Simulation summary

monoclinic cesium dihydrogen phosphate (P2<sub>1</sub>/m) / r²SCAN+D4 / calculated band gap: 6.08 eV
delafossite CuAlO2 (R-3m) / PBE+D3 / length of lattice vector a: 2.851 Å / cell parameter along the c axis: 17.020 Å [experiment: a = 2.857, c = 16.939 Å (delafossite)]
Na2IrO3 (C2/m) / revPBE+D3 / length of lattice vector a: 5.479 Å / lattice parameter b: 9.451 Å / cell parameter along the c axis: 5.537 Å / angle β between lattice vectors a and c: 109.57 ° [experiment: a = 5.427, b = 9.395, c = 5.614 Å (monoclinic honeycomb, single crystal, x-ray diffraction, on the paper's own axes)]
CeNi2Al3 (P6/mmm) / DFT-r2SCAN / cell volume per atom: 16.2 A^3/atom
cubic Mo<sub>2</sub>Hf (Fd-3m) / revPBE+D3 / magnetization M: 0.00 Bohr magnetons per atom
MgNi3C (Pm-3m) / revTPSS / magnetization M: 0.00 Bohr magnetons per atom
Cs2AgBiBr6 (Fm-3m) / r²SCAN+rVV10 / energy required to separate the solid into free neutral atoms: 2.92 eV atom⁻¹
RbSb (P212121), on the r2SCAN+rVV10 structure / r²SCANh / calculated minimum direct band gap: 1.27 eV [experiment: band gap 0.88 eV]
hexagonal Pt<sub>2</sub>B (P6<sub>3</sub>/mmc) / DFT (LDA) / magnetization M: 0.00 Bohr magnetons per atom
zinc-blende copper(I) bromide / r²SCAN, at 300 K with vibrations / cell volume per atom: 22.9 A^3/atom [experiment: volume 23.09 Å³/atom (diffraction)]
hexagonal barium manganite (P6<sub>3</sub>mc) / r²SCAN+D3 / cell volume per atom: 13.4 A^3/atom [experiment: BaMnO3 (P63/mmc): volume 13.54 Å³/atom (diffraction)]
hexagonal tungsten carbide / vdW-DF-cx / bulk modulus K: 404 GPa [experiment: bulk modulus 383 GPa (ceramic, hot-pressed, 2.8 wt% W2C, about 1% porosity)]